SevenNet-l3i5 (machine-learned potential) predicts that SrMgH4 (#36) (external pressure of 6 GPa) has an average volume per atom of 11.0 A^3/atom. MACE-MPA-0 (machine-learned potential) predicts that rock-salt magnesium selenide ((111) biaxial strain, ε = -1.2%) has an average volume per atom of 20.4 A^3/atom. r2SCAN+rVV10 predicts that AlB2N3 (#8) (external pressure of 3 GPa) has an average volume per atom of 8.7 A^3/atom. PBE+D3(BJ) gives WVO4 (#187) an average volume per atom of 11.0 A^3/atom. PET-OMat-S (machine-learned potential) gives Fe3Ni2 (P4/mmm) (-2.4% biaxial strain in the (001) plane) an average volume per atom of 10.9 A^3/atom. DFT-PBE gives CrVO4 (chromium vanadate) (#65) (uniaxial strain ∥ [001]: -3%) an average volume per atom of 9.7 A^3/atom. As measured, unstrained CrVO4 (Cmcm) has a volume of 11.38 Å³/atom (diffraction). revTPSS predicts that Sn2STe (#123) has an average volume per atom of 28.3 A^3/atom. DFT-PBE predicts that TaNbAsP (#7) ((010) biaxial strain, ε = +1.6%) has an average volume per atom of 17.2 A^3/atom.